Calculated properties

| crystal | symmetry | system | theory | remark | result | experiment |
|---|---|---|---|---|---|---|
| Sc2CuS | Cmcm | - | r²SCAN | - | length of lattice vector a 3.652 Å; b lattice parameter 20.96 Å; c-axis lattice parameter 3.726 Å; density ρ 4.320 g cm⁻³; average nearest-neighbor distance ⟨d_NN⟩ 2.560 Å | - |
| Sc3Ti3FeBiSb | P-62m | - | SevenNet-0 (machine-learned potential) | - | heat of formation -0.5 eV/atom | - |
| Na2SiMoN4 | I-4 | +1.5% biaxial strain in the (001) plane | HSE | - | strain perpendicular to the (001) plane -1.586 % | - |
| TiAl8 | I4/mmm | - | PBEsol+DMFT | - | largest long-lived d-shell local moment in the paramagnetic state 0.254 μB; largest unscreened (instantaneous) d-shell local moment 1.693 μB; quasiparticle mass enhancement factor m*/m_b 1.094 | - |
| Chevrel-phase Mo3Te4 | - | +1% uniaxial strain along [0001] | r²SCAN+D3(BJ)-ATM | - | volume 26 Å3/atom | unstrained Mo3Te4 (R-3): volume 24.94 Å³/atom (293 K, diffraction) |
| SnCd5Se3TeS2 | Cm | - | r²SCAN | - | length of lattice vector a 13.43 Å; b lattice parameter 4.076 Å; c-axis lattice parameter 11.44 Å; density ρ 6.501 g cm⁻³; average nearest-neighbor distance ⟨d_NN⟩ 2.790 Å; angle β between the conventional lattice vectors a and c 115.2 degrees | - |
| LuOH | R-3m | - | GAM | - | B_0 113 GPa | - |
| L12 ZrIr3 | Pm-3m | - | SevenNet-l3i5 (machine-learned potential) | - | B_0 273 GPa | - |
| BaCa2CdSi2O8 | P-3m1 | on the lattice of BaCa2MgSi2O8 | r²SCAN | doubtful | directionally averaged hole effective mass (harmonic mean) 1.829 m_0 | - |
| LiCa2RuO6 | I4/m | +0.8% uniaxial strain along [110] | GGA-PBEsol | - | volume 11 Å3/atom | - |
| Zr3AlO | Cmcm | - | SevenNet-l3i5 (machine-learned potential) | - | volume 18 Å3/atom | - |
| YCuS2 | C2/m | - | DFT-LDA | doubtful: it includes the strain energy of another functional's geometry | heat of formation -1.5 eV/atom | - |